Simulation summary

PBEsol predicts that orthorhombic Ba2CaO3 in Immm, orthorhombic has a lowest optical phonon at the zone centre (negative if imaginary) of -101.0 cm⁻¹.

SevenNet-0 (machine-learned potential) predicts that monoclinic AlSbF6 in C2/m, monoclinic has a lowest optical phonon at the zone centre (negative if imaginary) of -46.56 cm⁻¹.

MACE-MPA-0 (machine-learned potential) gives rhombohedral FeAuF6 in R-3, rhombohedral (lattice fixed to that of RuAuF6) a lowest optical phonon at the zone centre (negative if imaginary) of -82.92 cm⁻¹.

r2SCAN+D3(BJ) gives berndtite (tin disulfide) in P-3m1, trigonal a lowest optical phonon at the zone centre (negative if imaginary) of 209.0 cm⁻¹, a mean lattice thermal conductivity at 300 K of 11.76 W/(m K), a lattice thermal conductivity across the c axis at 300 K of 16.53 W/(m K) and a mean lattice thermal conductivity at 300 K with a single isotope of each element of 12.03 W/(m K). In the lab, SnS2 (P-3m1) shows a thermal conductivity of 3.45 W/(m K) (nanostructure, 16 nm, in the basal plane, 295 K, microfabricated thermoelectric measurement platform).

PBEsol gives orthorhombic IrAgCu2Al4 in Cmm2, orthorhombic a lowest optical phonon at the zone centre (negative if imaginary) of 75.06 cm⁻¹, an electron-phonon coupling constant λ of 0.533 and an electrons' mean free path at 300 K of 5.810 nm.

Stillinger-Weber (force field) gives Cd4Hg2Se2TeS3 in C2 (at 6 GPa) a lowest optical phonon at the zone centre (negative if imaginary) of 69.48 cm⁻¹.

PBEsol gives trigonal ordered W0.5Mo0.5SiC2 in P3m1, trigonal (under uniaxial strain of +2% in the [0001] direction) a lowest optical phonon at the zone centre (negative if imaginary) of 67.31 cm⁻¹.

PBEsol predicts that tetragonal MgGa2GeN4 in I-42m, tetragonal has a lowest optical phonon at the zone centre (negative if imaginary) of 201.6 cm⁻¹, a mean electronic relative permittivity of 5.534 and a long-wavelength refractive index (mean over directions) of 2.353.